First-principles data

compound  space group  system  measured  functional  remark  result
TiTaC2  Fd-3m  -  -  RPBE  doubtful: it includes the strain energy of another functional's geometry  formation energy -0.83 eV per atom
TaNbSe5  I4mm  -  -  r2SCAN  -  density of states within about 0.2 eV of the Fermi level 0.480 states/eV per atom
ZrO2  P42/nmc  -  -  SevenNet-0 (machine-learned potential)  -  energy relative to the P21/c structure 41.45 meV/atom
AuBiPF  P3m1  -  -  PET-MAD-S 1.6 (machine-learned potential)  doubtful: it includes the strain energy of another functional's geometry  formation energy -0.50 eV per atom
W2MoO9  Cmmm  +2.25% shear strain between [010] and [100]  -  PBE  -  energy relative to the unstrained cell 3.307 meV/atom; shear stress 3.088 GPa
CoCu  P63/mmc  -  -  LDA  -  formation energy 0.15 eV per atom
LiScS2  R-3m  -  -  vdW-DF-cx  -  calculated band gap 1.39 eV
GeSi3O8  C2/m  biaxially strained by -3% in the (100) plane  -  PBE  doubtful  energy relative to the unstrained cell 25.51 meV/atom
Mg3CdZn2O6  P3m1  ε_[11-20] = -0.5%, uniaxial  -  PBE  -  lattice constant a 3.344 Å; lattice constant c 16.14 Å; density 4.395 g/cm³; mean distance to the nearest neighbour 2.010 Å; shortest distance from Cd to its first shell of neighbours 2.162 Å; longest distance from Cd to its first shell of neighbours 2.263 Å
La2Mn3FeSi4  P-4m2  -  -  PBE  -  magnetic moment 0.61 μB per atom
HfWN2  P-3m1  -  -  revPBE  -  density of states at the Fermi level 0.182 states/eV per atom; mean Fermi velocity 4.153 10⁵ m/s
CaGaSiH  P3m1  -  a = 4.091, c = 4.763 Å (diffraction)  PBE  -  density 3.291 g/cm³; lattice constant a 4.115 Å; lattice constant c 4.780 Å; mean distance from the Si site to its 3 nearest neighbours 2.448 Å
K6TaNbSe16  C2  biaxially strained by +1% in the (001) plane  -  HSE06@PBE  -  calculated band gap 1.62 eV
LiOH  P4/nmm  ε_[100] = +1.5%, uniaxial  unstrained LiOH (P4/nmm): refractive index 1.464  PBE+D3(BJ)  -  lowest optical phonon at the zone centre (negative if imaginary) 288.6 cm⁻¹; mean electronic relative permittivity 2.372; long-wavelength refractive index (mean over directions) 1.540
LaPbAlTiO6  F-43m  -  -  PBEsol  -  hole mass (harmonic mean over directions) 0.890 m_e
Y2ScAlO6  P-6m2  -  -  MACE-MPA-0 (machine-learned potential)  -  elastic constant C44 95.81 GPa